crystal	space group	case	method	remark	result	experiment
Cu2HgSnTe3.6S0.4	I-42m, #121	random solid solution	r²SCAN+rVV10	-	cell volume per atom 28.8 Å3/atom	-
MgGa2GeN4	I-42m	N vacancy	r²SCAN with HSE06 band edges	-	(0/-1) charge transition level above the VBM 3.19 eV; (0/-1) charge transition level below the CBM 0.23 eV	-
Zn$_2$SiO$_4$-III	Pnma	-	r²SCAN with HSE06 band edges	only lower bounds	p-type limit of E$_F$ − E$_V$ 1.54 eV; n-type doping limit below the CBM -0.54 eV	-
Ba2 H1 N1 (10$\bar{1}$4) surface	R$\bar{3}$m	outermost layer Ba, subsurface NH, from the bulk band edges	HSE06	-	EA 0.72 eV	-
marcasite-type RuSb$_2$ (010) surface	-	outermost layer Sb, subsurface Ru, from the bulk band edges	r²SCAN	-	ionization potential 5.09 eV	-
Al1 N1	-	nitrogen-site vacancy neighboring a hydrogen interstitial defect	r²SCAN	the atom fills the vacancy	metastable (+2/+1) charge transition level above the VBM 2.81 eV	-
CaYRh2Ga	Imm2	(101) surface, ending in half a plane of Ga over Y	r²SCAN	-	work function Φ 3.27 eV	-
Ga1 S6 Y3	Cmc2$_1$	gallium-on-yttrium antisite, 8b site (0.18, 0.4, 0.09)	r²SCAN with HSE06 band edges	-	no-phonon line energy for hole trapping by the defect in charge state -1 2.27 eV; structural relaxation energy after a defect of charge -1 captures a hole 0.65 eV; mean phonon energy of the q → q + 1 hole-capture transition with q = -1 27 meV; lower bound on the HR factor for hole capture at charge -1 23.8; classical barrier for nonradiative hole capture in charge state -1 1.01 eV; PL peak position for radiative hole capture by the -1 charge state 1.62 eV	-
Ge1 O6 Se2	P2$_1$/c	oxygen interstitial, at the allowed chemical potentials that minimize its formation energy	r²SCAN with HSE06 band edges	further charges may be stable	formation energy for E$_F$ in the middle of the band gap 1.93 eV	-
Al1 La2 O6 Sc1	P2$_1$/c	magnesium substituting for aluminum, at the allowed chemical potentials that minimize its formation energy	r²SCAN with HSE06 band edges	-	formation energy in the +1 charge state with the Fermi level at the valence band maximum 1.37 eV; formation energy in the 0 charge state with the Fermi level at the valence band maximum 1.78 eV; formation energy in the -1 charge state with the Fermi level at the valence band maximum 2.27 eV	-
Al3 Ga1 N4	Cm	carbon substituting for nitrogen, under growth conditions most conducive to the defect, on the 2a site at (0.44, 0, 0.76)	r²SCAN with HSE06 band edges	-	formation energy for E$_F$ in the middle of the band gap 2.48 eV	-
B1 Ge3 V5	P6$_3$/mcm	neutral vanadium-site vacancy, under V-rich growth conditions, lattice site 4d (1/3, 2/3, 0)	r²SCAN	-	defect formation enthalpy ΔH$_f$ 1.48 eV	-
spinel Ni$_3$S$_4$	-	-	r²SCAN	-	cell volume per atom 14.9 Å3/atom	volume 16.05 Å³/atom (diffraction)
LaRu3B2	P6/mmm	(11-21) surface, ending in LaRu2B2 over Ru and, on the other side, ending in Ru over LaRu2B2	r²SCAN	-	surface energy averaged over both terminations 1.94 J/m^2; isotropic part of the mean tensile surface stress 1.8 N/m	-
diamond (C)	-	substitutional beryllium dopant	HSE06	-	total spin moment for q = +1 3 μB; total spin moment for q = -1 1 μB; total spin moment for q = -2 0 μB	-
In1 Ni2 Zr2 (201) surface	P4/mbm	outermost layer Ni, subsurface Zr	r²SCAN	-	isotropic part of the surface stress tensor (positive for tension) 1.6 N/m	-
Ga2 O3	-	vacancy-mediated oxygen self-diffusion, β-phase, q=+2	HSE06	not checked against measurements	migration barrier for a nearest-neighbor hop of 2.61 Å 1.59 eV	-
low-cristobalite GaPO$_4$ (001) surface	-	outermost layer half a layer of Ga, subsurface O, from the bulk band edges	HSE06	-	ionization potential 9.70 eV	-
Ti2NiIr	Fm-3m	(111) surface, ending in Ti over Ir	r²SCAN	-	work function Φ 2.96 eV	-
In5 Sr4 Y1 (001) surface	P4/mmm	outermost layer In, subsurface Y	r²SCAN	-	work function Φ 4.24 eV	-
2H-AgCoO2	P63/mmc	interstitial Co, in the growth that favours it most	r²SCAN with HSE06 band edges	further charges may be stable	formation energy in the +2 charge state with the Fermi level at the valence band maximum 2.49 eV; formation energy in the +1 charge state with the Fermi level at the valence band maximum 3.08 eV; formation energy in the 0 charge state with the Fermi level at the valence band maximum 4.31 eV	-
DyAlO3	Pnma	(110) surface, ending in O over half a plane of O and Dy	r²SCAN	-	outward relaxation of surface O atoms relative to the slab center -0.15 angstrom	-
L12 TiAl$_3$	Pm$\bar{3}$m	Zn at infinite dilution	r²SCAN	it replaces Al; with a chemical potential of -0.22 eV for the replaced atom	solution enthalpy referenced to the pure solute element -0.35 eV	-
MgSn(BO3)2	R-3	Li on Mg's site	DD-RSH-CAM	further charges may be stable	(0/-1) charge transition level above the VBM 2.32 eV; (0/-1) charge transition level below the CBM 5.54 eV	-